Computed values

1. Ta4Os3Ru (space group C2): rMS-RPBEl (remark: doubtful: it includes the strain energy of another functional's geometry) alloy formation enthalpy from the Imma parent compounds TaRu and TaOs -4.575 meV atom⁻¹
2. cubic F6 Na1 Rh1 (001) surface (space group Fm-3m), 8.3 Å film: r2SCAN largest single-site spin moment (m$_{max}$) 1.100 μB
3. (11$\bar{2}$0)-oriented trigonal In$_4$N$_3$As surface (space group P3m1, trigonal), d$_{slab}$ = 7.3 Å: r2SCAN+D3(BJ)-ATM electron affinity 4.63 eV
4. (010)-oriented orthorhombic Sc-Zr compound ScZr$_7$ surface (space group Immm, orthorhombic), d$_{slab}$ = 9.8 Å: HISS D(E) averaged from about 0.2 eV below to about 0.2 eV above E$_F$ 0.570 states/eV per atom
5. (100)-oriented tetragonal In-Sn compound In$_4$Sn surface (space group P4/nbm, tetragonal), d$_{slab}$ = 12.9 Å: LDA (remark: doubtful) D(E) averaged from about 0.2 eV below to about 0.2 eV above E$_F$ 0.533 states/eV per atom
6. tetragonal H$_4$NI (space group P4/nmm, tetragonal): r2SCAN+D3(BJ) elastic constant C$_{44}$ 7.38 GPa, Poisson's ratio ν$_H$ in the Hill approximation 0.244
7. NiB (space group I41/amd), (110) surface, 5.2 Å film: r2SCAN+rVV10 calculated band-gap energy 0.00 eV [measured: bulk NiB (Cmcm): band gap 0 eV (metallic, no gap)]
8. (110)-oriented tetragonal francium indium oxide FrInO$_2$ surface (space group I$\bar{4}$2d, tetragonal), d$_{slab}$ = 20.2 Å: r2SCAN electron affinity 2.85 eV
9. Hf4SnGe (space group P4/mcc): r2SCAN D(E) averaged from about 0.4 eV below to about 0.4 eV above E$_F$ 0.410 states/eV per atom
10. hexagonal Mn-Sn compound Mn$_3$Sn (space group P6$_3$/mmc, hexagonal): PBEsol lattice parameter a 5.365 Å, c lattice constant 4.249 Å
11. monoclinic tantalum vanadium carbide Ta$_2$V$_2$C$_3$ (space group C2/m, monoclinic): PBEsol average volume per atom 11.1 Å³/atom
12. hexagonal Y-Pd-Al compound YPd$_3$Al$_2$ (space group P6$_3$/mmc, hexagonal), neutral Pd monovacancy (4-fold site), 36-atom supercell, elemental reference states: HSE06 (remark: doubtful: it includes the strain energy of another functional's geometry) formation energy E$_f$ 2.42 eV
13. orthorhombic Bi$_2$Sb$_2$S$_3$Se$_3$ (space group Pmc2$_1$, orthorhombic): HSE06+D3(BJ) electron band mass 0.40 m_e
14. cubic potassium barium tantalum oxide KBaTa$_2$O$_6$ (space group Fm$\bar{3}$m, cubic), neutral K self-interstitial, 30-atom simulation cell: r2SCAN D(E) averaged from about 0.4 eV below to about 0.4 eV above E$_F$ 0.186 states/eV per atom
15. tetragonal Pt-Ni-Cu compound Pt$_2$NiCu$_3$ (space group I4$_1$/amd, tetragonal): EAM (force field) elastic constant C$_{44}$ 84.59 GPa, Poisson's ratio ν$_H$ in the Hill approximation 0.363, speed of sound (longitudinal, polycrystalline) 4.112 km s⁻¹, transverse sound velocity v$_t$ of the polycrystalline aggregate 1.906 km s⁻¹, Debye temperature derived from elastic moduli 278.9 K
16. rhombohedral CaMgP$_2$Se$_6$ (space group R3, rhombohedral), sheet, 3 ML: r2SCAN+rVV10 calculated band-gap energy 2.46 eV
17. Mo3Co2PtAl2 (space group Pm), neutral Al-on-Pt antisite, 32-atom cell: PBEsol mean radial displacement of the defect's first coordination shell (positive outward) -0.001 Å, largest displacement of a host atom 0.109 Å
18. (10$\bar{1}$0)-oriented hexagonal scandium niobium boride ScNb$_2$B$_6$ surface (space group P6/mmm, hexagonal), d$_{slab}$ = 4.6 Å: r2SCAN+D3(BJ) surface energy per unit area 4.25 J m⁻²
19. tetragonal Nb-W-Mo compound NbW$_6$Mo (space group P4/mmm, tetragonal), Ta atom occupying a Nb lattice site, 1/4 substitution: HSE06 energy of substitution -0.12 eV
20. monoclinic CsVP$_2$S$_7$ (space group C2, monoclinic): HSE06 average volume per atom 26.9 Å³/atom [measured: volume 24.78 Å³/atom (293 K, diffraction)]
21. (100)-oriented tetragonal Ag-Zn compound Ag$_4$Zn$_5$ surface (space group I4/mmm, tetragonal), d$_{slab}$ = 12.4 Å: LDA workfunction 3.96 eV
22. V-Mo compound V$_3$Mo, (100) film, t$_{film}$ ≈ 9 Å, surface ∥ parent {100}_cubic, outermost V → Nb: HISS calculated band-gap energy 0.00 eV
23. Mg3CdSe4 (space group P-43m), neutral Se vacancy, 32-atom cell, from the pure elements: r2SCAN formation energy E$_f$ 3.90 eV
24. Ba2SrAu6 (space group P6/mmm), (10-10) surface, 21.4 Å film: HISS workfunction 3.19 eV
25. (010)-oriented monoclinic La$_3$PSe$_2$ surface (space group C2/m, monoclinic), d$_{slab}$ = 6.4 Å: r2SCAN (remark: doubtful) workfunction 2.53 eV
26. (10$\bar{1}$0)-oriented trigonal Zr-Ru-Zn compound Zr$_3$RuZn$_2$ surface (space group P$\bar{3}$m1, trigonal), d$_{slab}$ = 15.9 Å: SCAN+rVV10 calculated band-gap energy 0.00 eV
27. rhombohedral Co-Cu-Sn compound CoCuSn$_4$ (space group R$\bar{3}$m, rhombohedral): HSE06 D(E) averaged from about 0.2 eV below to about 0.2 eV above E$_F$ 0.324 states/eV per atom
28. Sc5Co4Cu (space group P4/mmm), (110) surface, 6.5 Å film: HISS (remark: doubtful: it includes the strain energy of another functional's geometry) surface energy per unit area 2.02 J m⁻²
29. tetragonal platinum palladium antimonide Pt$_9$Pd$_2$Sb (space group P4/mmm, tetragonal), Au atom occupying a Pd lattice site, 1/8 substitution: HSE06 energy of substitution 0.25 eV
30. monoclinic mercury zinc telluride Hg$_3$Zn$_2$Te$_5$ (space group Cm, monoclinic), Se atom occupying a Te lattice site (site 4 of 5), 1/15 substitution: PBEsol energy of substitution -0.13 eV
31. monoclinic AlB$_2$P$_2$As (space group C2, monoclinic): HSE06 calculated direct gap E$_g$,dir 1.333 eV, hole conductivity effective mass (directional harmonic mean) 0.275 m_e
32. TaMo6 (space group R-3): HSE06 D(E) averaged from about 0.4 eV below to about 0.4 eV above E$_F$ 0.407 states/eV per atom